First-principles data

* Au2GaAlSe4 [I-42m]: WC mean atomic volume 24.3 Å³ per atom
* MgCdZn4Se6 [Pmm2]: DFT-r2SCAN mean atomic volume 24.3 Å³ per atom
* magnesium boron nitride (Mg$_{3}$BN$_{3}$) [P4/mmm], -1% (001) biaxial strain: PET-MAD-S 1.6 (machine-learned potential) mean atomic volume 10.5 Å³ per atom; vs experimental value: unstrained Mg3BN3 (P63/mmc): volume = 12.46 Å³/atom (diffraction)
* CsKPF$_{6}$ [P3m1]: SevenNet-0 (machine-learned potential) mean atomic volume 27.5 Å³ per atom
* intermetallic BaAu$_{5}$ [P6/mmm]: DFT-PBEsol mean atomic volume 21.4 Å³ per atom; vs experimental value: volume = 21.23 Å³/atom (diffraction)
* InAl$_{2}$P$_{2}$Sb [I-4m2]: DFT-PBEsol mean atomic volume 24.7 Å³ per atom
* Hf$_{2}$TiRu$_{3}$Fe$_{3}$Pb$_{3}$ [Imm2]: DFT-r2SCAN mean atomic volume 15.9 Å³ per atom
* PbGeP2 [I-42d]: r2SCAN-L mean atomic volume 23.9 Å³ per atom
* AgHg$_{2}$GaSeS$_{3}$ [Cm]: DFT-HSE06 mean atomic volume 24.6 Å³ per atom
* intermetallic TiV$_{4}$W [F-43m]: DFT-HSE06 mean atomic volume 14.1 Å³ per atom
* scheelite-type YVO4 [I41/a], -3% biaxial strain in the (100) plane: r2SCAN+D3(BJ) mean atomic volume 11.3 Å³ per atom; vs experimental value: unstrained YVO4 (I41/amd): volume = 13.28 Å³/atom (diffraction)
* intermetallic ScPdIn$_{5}$ [P4/mmm]: r2SCAN+D3(BJ)-ATM mean atomic volume 22.0 Å³ per atom
* Ba$_{4}$SeTe$_{3}$ [Pmmm]: vdW-DF3-opt2 mean atomic volume 41.2 Å³ per atom
* strontium aluminum phosphide SrAl$_{2}$P$_{2}$ [P6$_{3}$/mmc]: DFT-PBEsol mean atomic volume 22.4 Å³ per atom
* lanthanum palladium manganese germanide LaPdMnGe$_{2}$ [I-4m2], +1% (110) biaxial strain: DFT-r2SCAN mean atomic volume 19.8 Å³ per atom
* indium gallium aluminum arsenide In$_{2}$Ga$_{2}$Al$_{3}$As$_{7}$ [R3m]: DFT-r2SCAN mean atomic volume 24.4 Å³ per atom
* barium copper arsenide BaCuAs$_{2}$ [Cmcm], -1.5% (001) biaxial strain: DFT-r2SCAN mean atomic volume 22.4 Å³ per atom
* yttrium tantalum arsenide YTaAs [I4/mmm], +1.5% (001) biaxial strain: DFT-HSE06 mean atomic volume 20.7 Å³ per atom
* KAgPbF6 [P312]: DFT-r2SCAN mean atomic volume 18.8 Å³ per atom
* intermetallic AuAg [Pmmn]: DFT (LDA) mean atomic volume 16.5 Å³ per atom
* V3Mo3Sn2 [R32]: HSEsol mean atomic volume 15.1 Å³ per atom
* c-Zr3N4 [I-43d], +2% biaxial strain in the (001) plane: DFT-PBEsol mean atomic volume 11.0 Å³ per atom; vs experimental value: unstrained Zr3N4 (I-43d): volume = 10.94 Å³/atom (diffraction)
* BaCd2 [P6/mmm]: PET-OMat-S (machine-learned potential) (remark: doubtful: it relaxed to a cell whose proportions differ from the given one's by over 8%) mean atomic volume 34.6 Å³ per atom
* intermetallic V$_{2}$Pt$_{3}$Zn [P4/mmm]: r2SCAN-L mean atomic volume 14.4 Å³ per atom